According to HISS, a neutral N_i center in trigonal Y3PdAuAgIn3 (space group P3, no. 143) (calculated in a cell of 27 atoms) has a density of states within about 0.4 eV of the Fermi energy of 0.317 states/eV per atom.
According to HSE, the (010) surface of AgZnGaS3 (space group Cm) (7.6 Å film) has a calculated band gap of 3.06 eV.
At the optB88-vdW level, triclinic MgFePO5 (space group P1, no. 1) (remark: doubtful) shows a calculated maximum gap around the Fermi energy of 0.425 eV.
At the r²SCAN+rVV10 level, a neutral P_i center in hexagonal Na3Ca3AlP4 (space group P6_3mc, no. 186) (calculated in a cell of 44 atoms) shows a total magnetic moment per cell of 1 Bohr magnetons and a highest spin moment of any atom of 0.256 Bohr magnetons.
At the MACE-MPA-0+D3(BJ) (machine-learned potential) level, a neutral Ag_i center in trigonal KAgRuF6 (space group P312, no. 149) (27 atoms per supercell, pure elements as reference) shows an energy of formation of 0.96 eV.
According to r²SCAN, Ca substituting for Rb in RbI3 (space group Pnma) (1 in 8) has a substitutional energy of -0.55 eV.
According to r²SCAN, monoclinic Ag2TeO3 (001) (space group P2_1/c, no. 14) (film thickness 3.6 Å) has a valence band maximum below the vacuum level of 4.67 eV.
At the B3PW91 level, a Ce_Gd center (site 2 of 3) in B-Gd2O3 (1-in-12 replacement) shows a calculated maximum gap around the Fermi energy of 3.092 eV, a total magnetic moment per cell of 78 Bohr magnetons and a highest spin moment of any atom of 6.839 Bohr magnetons. Measurements on Gd2O3 (C2/m) find an optical gap of 5.1 eV (roughly, at an unstated temperature, by electron energy-loss spectroscopy, on a thinned polycrystal).